Calculated properties

HSEsol+SOC gives CdHg3O4 (Pm) (-1% biaxial strain in the (010) plane) a calculated energy gap of 1.39 eV.
GGA-PBEsol predicts that YHfN (#187) has a calculated energy gap of 0.00 eV.
DFT-LDA gives Ru7Pd (Im-3m) a calculated energy gap of 0.00 eV.
DSH predicts that HfZr2TiO8 (#6) (biaxially strained by +2% in the (001) plane) has a calculated energy gap of 7.09 eV.
GGA-PBEsol gives Sn2GeSTe2 (#156) (at p = 8 GPa) a calculated energy gap of 0.00 eV.
DFT-LDA predicts that InCl2Br (#12) has a calculated energy gap of 2.87 eV.
HSE gives CdSn4Te5 (#79) a calculated energy gap of 0.00 eV.
DFT-LDA gives Rb2NaRhF6 (#225) a calculated energy gap of 1.92 eV.
HSE gives V6IrAu (Pm-3) a calculated energy gap of 0.00 eV.
GW (G₀W₀@HSE06) predicts that SnGeO4 (Cmmm) (-1.5% biaxial strain in the (001) plane) has a calculated energy gap of 3.89 eV.
HSE gives WRu3Si4 (R3) (+1.5% shear strain between [11-20] and [1-100]) a calculated energy gap of 0.00 eV.
In experiments on MgZnO2 (alloy, P63mc), the band gap is 4.5 eV (film). rMS-RPBEl gives MgZnO2 (#129) (uniaxially strained by +3% along [100]) a calculated energy gap of 2.08 eV.
HSE gives Y3Au2Ga (P4/mmm) (+0.75% uniaxial strain along [100]) a calculated energy gap of 0.00 eV.
TM predicts that TaNbWMo (#216) has a calculated energy gap of 0.00 eV.
GGA-PBEsol gives LiHfPtGa (F-43m) a calculated energy gap of 1.42 eV.
HSE predicts that half-Heusler ZrCoBi (+2% [110] uniaxial strain, lateral dimensions fixed) has a calculated energy gap of 1.22 eV.
HSE predicts that In3SbTe2 (Immm) (at 0.5 GPa) has a calculated energy gap of 0.00 eV.
vdW-DF-cx gives V3W2 (#69) a calculated energy gap of 0.00 eV.
r²SCAN predicts that KZrTe2 (#160) has a calculated energy gap of 0.00 eV.
DD-PBE0 predicts that MgCd3S4 (#215) (biaxially strained by -1.6% in the (001) plane) has a calculated energy gap of 2.96 eV.
HISS gives MoBr6 (#162) (at p = 4.5 GPa) a calculated energy gap of 0.60 eV.
As measured, unstrained CaO (Fm-3m) has a band gap of 7.0 eV. HSE predicts that rock salt CaO (#225) (sheared by +5.4% between the [110] and [001] axes) has a calculated energy gap of 5.20 eV.
DD-r2SCANH predicts that HgBe3S3Se (R3m) (+2% uniaxial strain along [11-20], other dimensions held) has a calculated energy gap of 2.65 eV.
SCAN+rVV10 gives ZnGa2SiN4 (#121) a calculated energy gap of 2.95 eV.
AM05 gives BaSrSi4 (#216) a calculated energy gap of 0.00 eV.
MS0 predicts that CdHgZn2S4 (Cm) (at 6 GPa) has a calculated energy gap of 1.54 eV.
HSE gives ZnInAlSe2S2 (#5) a calculated energy gap of 2.73 eV.
optB88-vdW gives Rb2InGaH4 (#38) a calculated energy gap of 0.80 eV.
HSE predicts that Ba2Zn4Al2SiGe (#38) has a calculated energy gap of 0.00 eV.
HSE03 gives RbCuTe (#194) a calculated energy gap of 1.33 eV.
HSE predicts that Ni2SnSb (#166) (using the Au2SnSb cell parameters) has a calculated energy gap of 0.00 eV.
MS2 predicts that B3N2P (#119) (uniaxially strained by -1.6% along [110]) has a calculated energy gap of 1.41 eV.